DFT results

Task: estimate the PET-OMat-S (machine-learned potential) result for Hf6NiSb2 [P-62m] (+0.5% biaxial strain parallel to (0001)).
Answer: cell volume per atom 20.9 Å3/atom

Q: What does r2SCAN meta-GGA give for AgSe3 [P4/mmm]?
A: The cell volume per atom is 23.1 Å3/atom.

Task: estimate the GFN1-xTB (tight binding) result for B8N7P [Pm] (ε_[010] = +1.6%, uniaxial).
Answer: elastic strain energy 3.569 meV per atom and uniaxial stress σ (positive in tension) 10.63 GPa

Task: estimate the PBE+U result for CoNi5O8 [F-43m].
Answer: a 8.264 Å

Task: estimate the DFT-LDA result for zirconium tin carbide MAX phase [P6_3/mmc].
Answer: formation energy -0.89 eV per atom

Q: What does r2SCAN meta-GGA give for SD-Li2PNO2 (+1% biaxial strain parallel to (010))?
A: The computed bandgap is 6.42 eV.

Q: What does SCAN give for SrNi2As2 [I4/mmm]?
A: The DOS within ~0.2 eV of E_F is 0.579 states/eV per atom.

Q: What does MS2 give for In2GaP3 [P3m1]?
A: The computed bandgap is 1.06 eV.

Q: What does r2SCAN meta-GGA give for Lu2AgTl [Fm-3m] (pressure: 4.5 GPa) (remark: doubtful: the pseudopotential, basis or grid may have caused an error; without LO-TO splitting)?
A: The highest-frequency Γ mode without LO–TO splitting is 110 cm^-1.

Q: What does SCAN give for GaAlPSb [Pmm2]?
A: The computed E_g^dir is 0.601 eV.

Task: estimate the RPBE result for InBSb2 [P-4m2].
Answer: computed bandgap 0.00 eV

Q: What does PET-OMat-S (machine-learned potential) give for WC-type TaC [P-6m2]?
A: The K_0 is 274 GPa.
When TaC (Fm-3m) is measured, the bulk modulus is 344 GPa (room-temperature experiment of Brown et al. 1966).

Q: What does DFT-LDA give for Cd5HgSe6 [P-3m1] (at 1 GPa)?
A: The cell volume per atom is 21.7 Å3/atom.

Q: What does DFT-LDA give for B2NP [P3m1] (ε_[1-100] = -1%, uniaxial)?
A: The computed bandgap is 0.00 eV.

Task: estimate the GW (G0W0 from PBE) result for hafnium titanate (HfTiO4) [I-4m2].
Answer: computed E_g^dir 4.147 eV

Q: What does HSE06@PBE give for ilmenite LN (-1.5% biaxial strain parallel to (0001))?
A: The computed bandgap is 5.86 eV.
Experiment gives unstrained LiNbO3 (R3c) an optical gap of 3.68 eV (direct, stoichiometric composition).